## orthorhombic Hg3Se2Te in Pmm2, no. 25
Stillinger-Weber (force field) results
mean atomic volume: 29.9 Å³ per atom

## tetragonal CaCuPtSi2 in I-4m2, no. 119, +1.2% (001) biaxial strain
HSEsol results
wavenumber of the lowest-lying optical phonon at the Brillouin zone centre (negative if imaginary): 84.82 cm^-1

## AlHfBi in P4/nmm, on the lattice of MgHfBi
PBEsol results
theoretical bandgap energy: 0.00 eV

## orthorhombic Nb2VAu2 in Fmmm, no. 69
MGGAC results
density of electronic states g(E) within roughly 0.4 eV on either side of the Fermi level: 0.691 states/eV per atom

## orthorhombic Ti2VMoN2 in Imm2, no. 44, -2% strain applied along the [001] axis
r2SCAN+rVV10 results
mean atomic volume: 11.7 Å³ per atom

## CaLaCu in Cmcm
r2SCAN+rVV10 results
density of electronic states g(E) within roughly 0.2 eV on either side of the Fermi level: 0.913 states/eV per atom

## Cs5AgCl4 in I4/mmm
HSE06 results
theoretical bandgap energy: 1.89 eV

## trigonal Hf4Al2CN in P-3m1, no. 164
LDA results
remark: doubtful: it includes the strain energy of another functional's geometry
enthalpy of formation: -1.09 eV/atom

## tetragonal TiMnRu2 in P4/mmm, no. 123
MACE-MPA-0 (machine-learned potential) results
wavenumber of the lowest-lying optical phonon at the Brillouin zone centre (negative if imaginary): 146.0 cm^-1

## tetragonal Ta2RuNiSn2 in I-42d, no. 122
r2SCAN results
wavenumber of the lowest-lying optical phonon at the Brillouin zone centre (negative if imaginary): 83.86 cm^-1

## GdTeCl in P4/nmm
PBEsol+SOC results
net magnetic moment μ: 2.31 μB per atom

## tetragonal Al4NP2Bi in P-4m2, no. 115, lattice fixed to that of Al4NP2Sb
r2SCAN results
remark: without LO-TO splitting
top zone-centre optical mode: 497 cm^-1

## ScTiNbAu in P4mm
rSCAN results
remark: doubtful
⟨v_F⟩: 3.129 10⁵ m/s

## orthorhombic Pt2IrZn in Cmmm, no. 65, lattice fixed to that of Pt2NiZn
r2SCAN results
density of electronic states g(E) within roughly 0.2 eV on either side of the Fermi level: 0.608 states/eV per atom
⟨v_F⟩: 5.912 10⁵ m/s
Drude ħω_p (rms average over x, y and z): 7.615 eV
orientationally averaged ρλ figure of merit: 6.370 10⁻¹⁶ Ω m²

## epsilon-TiO, -2.4% (10-10) biaxial strain
PBEsol results
mean atomic volume: 9.8 Å³ per atom
experimental value: unstrained TiO (Fm-3m): volume 9.89 Å³/atom (diffraction)

## triclinic Sc4La3BiO12 in P1, no. 1, -1% (001) biaxial strain
CAM-B3LYP results
theoretical lowest direct bandgap: 7.618 eV

## rhombohedral Ca3Bi2 in R-3, no. 148
HSE06 results
remark: doubtful: it includes the strain energy of another functional's geometry
enthalpy of formation: -0.99 eV/atom
experimental value: Ca3Bi2 (phase not stated): formation enthalpy -126 kcal/mol (298 K)

## CaLaPdZn in F-43m
HSE06 results
mean atomic volume: 24.8 Å³ per atom

## trigonal TiMoSi2C4 in P3m1, no. 156, under 12 GPa
r2SCAN results
wavenumber of the lowest-lying optical phonon at the Brillouin zone centre (negative if imaginary): 103.6 cm^-1

## orthorhombic LuGeBi in Cmcm, no. 63
SevenNet-l3i5 (machine-learned potential) results
remark: without LO-TO splitting
top zone-centre optical mode: 147 cm^-1

## orthorhombic B3As2Sb in Imm2, no. 44, -1.2% (010) biaxial strain
r2SCANh results
theoretical bandgap energy: 1.34 eV

## NbSiAs in P4/nmm, -3% biaxial strain in the (110) plane, other dimensions held
LDA results
density of electronic states g(E) within roughly 0.2 eV on either side of the Fermi level: 0.190 states/eV per atom

## NaKTa2S4 in P-3m1
WC results
theoretical bandgap energy: 0.69 eV

## orthorhombic Mg2GeO4 in Imma, no. 74
HSE06 results
theoretical bandgap energy: 4.95 eV
experimental value: Mg2GeO4 (spinel, Fd-3m): optical gap 5.1 eV (film, spectroscopic ellipsometry)